formula; symmetry; case; functional; remark; result; measured
Pd2Be; I4/mmm; -; r²SCAN; -; "shear modulus 70 GPa; Young's modulus 187 GPa"; -
iron metagermanate clinopyroxene; C2/c; -; r²SCAN+U; -; net moment 0.00 μB/atom; -
InGaTe3; Cc; -; r²SCAN; -; net moment 0.00 μB/atom; -
ordered Hg0.5Cd0.5Te0.5Se0.5; Cc; -; r²SCAN+rVV10; -; net moment 0.00 μB/atom; -
TiN (titanium nitride); -; -; r²SCAN; -; "elongation of the equilibrium shape 1; flatness of the equilibrium shape 1; mean surface energy of the equilibrium shape 1.52 J/m²; formation energy of a 5 nm particle -1.809 eV per atom"; -
ZrBe; Pm-3m; -; r²SCAN; -; energy of formation -0.12 eV/atom; -
MoSI; F-43m; -; r²SCAN+rVV10; -; volume 23.3 Å³/atom; -
KTaO3 (potassium tantalate); Pm-3m; -; HSEsol; -; energy of formation -2.82 eV/atom; formation enthalpy -1408 kJ/mol, or -2.919 eV/atom (perovskite, powder, calorimetry)
Zr4NiZn(100) surface; I422; no spin; r²SCAN; -; surface energy 1.84 J/m2; -
Fe3Pt; Fm-3m; -; r²SCAN; -; volume 13.0 Å³/atom; Fe3Pt (Pm-3m): volume 14.49 Å³/atom (diffraction)
PtSeS; P3m1; -; r²SCAN+D4; -; volume 20.1 Å³/atom; -
behierite (tantalum borate); -; -; r²SCAN (on a learned potential's structures, which DFT didn't relax again where its forces were small, with any size correction from that potential's own relaxations); here with no correction for the supercell's size; migration barrier for O by vacancies in all three directions 2.22 eV; -